DFT results

## InGaAsSb(11-20) surface (P3m1), 6.4 Å slab
PBE+D3 results
remark: doubtful: it includes the strain energy of another functional's geometry
surface energy: 0.5 J/m²

## L12 MnPt3(111) surface, 4.5 Å slab
PW91 results
density of states within about 0.2 eV of the Fermi level: 1.017 states/eV per atom
spin polarisation near the Fermi level: -2.71 %
largest spin moment on one atom: 4.092 μB

## In2GaAlO6 (R3), point defect Ge_Ga, 1 out of 4
DFT-PBE results
theoretical widest gap near the Fermi level: 1.818 eV
theoretical gap between filled and empty levels: 0.000 eV

## Ga3PAsSb (P3m1)
MACE-MPA-0 (machine-learned potential) results
lowest optical phonon at the zone centre (negative if imaginary): 45.38 cm⁻¹

## In4Ga4SSe7 (P3m1), point defect Zn_In (site 2 of 4), x_Zn = 25%
PBE+D3(BJ) results
remark: doubtful
net spin moment of the cell: 0.143 μB
largest spin moment on one atom: 0.022 μB

## LaOBiSe2, nanosheet
MACE-MPA-0 (machine-learned potential) results
formation energy: -1.8 eV per atom

## InGaSb2 (P1), point defect V_Sb⁰ (next to 2 Ga and 2 In), relative to the pure elements, supercell of 36 atoms
DFT-PBEsol results
remark: doubtful
formation energy: 2.3 eV

## AuCu3-type YIn3, point defect V_In⁰, In-rich limit, 32-atom supercell
AM05 results
remark: doubtful: it includes the strain energy of another functional's geometry
formation energy: 1.1 eV

## InScN2(010) surface (Pna21), 10.6 Å slab
DFT-PBEsol results
electron affinity: 2.9 eV

## MoP2 (C2/m)
DFT-PBEsol results
density of states within about 0.2 eV of the Fermi level: 0.223 states/eV per atom

## HfTiN2 (P4/mmm)
DFT-PBEsol results
lattice constant a: 3.096 Å
lattice constant c: 4.367 Å

## rutile SnO2(100) surface, 7.2 Å slab
DFT (LDA) results
electron affinity: 6.9 eV
experimental value: SnO2 (P42/mnm): electron affinity = 4.8 eV

## CdZnS2 (P3m1), (11-20) surface, 7.9 Å film
DFT-PBEsol results
ionization energy: 6.1 eV

## Li2ZrMoO6(11-20) surface (R-3), 7.6 Å slab
HSE06@PBE results
theoretical band gap: 3.9 eV

## Bi2Sb2S3Te3, point defect P_S (next to 3 Sb) in a sheet, 1 out of 6
PBE+D4 results
remark: doubtful: the moment doesn't fit the electron count, so bands are partly filled on this k-mesh
net spin moment of the cell: 0.778 μB
largest spin moment on one atom: 0.190 μB

## CdCl2 (R-3m), nanosheet, 2-layer-thick film
r²SCAN+D3(BJ) results
theoretical band gap: 4.4 eV
experimental value: bulk CdCl2 (R-3m): band gap = 6.4 eV (single crystal, near-normal-incidence reflectance)